r2SCAN+rVV10 run on HgCl in P2_1/c finished: cell volume per atom = 26.2 Å³ per atom [observed: HgCl (I4/mmm): volume 27.35 Å³/atom (diffraction)]
DFT (PBE) run on Re2H in P-3m1 finished: cell volume per atom = 10.5 Å³ per atom
r2SCAN+U run on NaV2F6 in Pmn2_1 finished: density = 3.46 g/cc
hybrid DFT (HSE06) run on K2AuAs in Cmcm finished: cell volume per atom = 30.3 Å³ per atom
DFT (PBE) run on ErRh2Si in Cmcm, no spin finished: density = 9.47 g/cc, Fermi-level density of states = 0.42 per eV per atom
DFT (r2SCAN) run on ordered W0.75Mo0.25O2 in P1, non-spin-polarized finished: B0 = 266 GPa
DFT (r2SCAN) run on CrO(OH) in Pmn2_1 finished: ΔEf = -1.93 eV per atom [observed: Cr2O3(H2O) (phase not stated): formation enthalpy -358 kcal/mol, or -1.94 eV/atom (298 K)]
DFT (PBEsol) run on K2CoH7 in Imm2 finished: ΔEf = -0.24 eV per atom
DFT (r2SCAN) run on CaTa2O6 in P-31m finished: cell volume per atom = 13.3 Å³ per atom [observed: CaTa2O6 (Pnma): volume 12.41 Å³/atom (diffraction)]
DFT (r2SCAN) run on CaMo2O7 in P-1 finished: density = 4.42 g/cc, atomisation energy per atom = 5.73 eV per atom
r2SCAN+rVV10 run on ordered Cs1.5Li0.5AgBi in C2/m finished: ΔEf = -0.41 eV per atom
DFT (r2SCAN) run on Ba3TiO5 in I4/mcm finished: total magnetic moment per atom = 0.00 μ_B/atom
vdW-DF-cx run on CaMg4SnSb2 in R-3m finished: cell volume per atom = 27.1 Å³ per atom
DFT (r2SCAN) run on VRhPd2 in P4/mmm finished: ΔEf = -0.26 eV per atom
DFT (r2SCAN) run on BaHg2Sb2 in Pnma finished: total magnetic moment per atom = 0.00 μ_B/atom
DFT (r2SCAN) run on Ba2ReO4 in I4/mmm finished: computed minimum vertical gap between the valence and conduction bands = 1.53 eV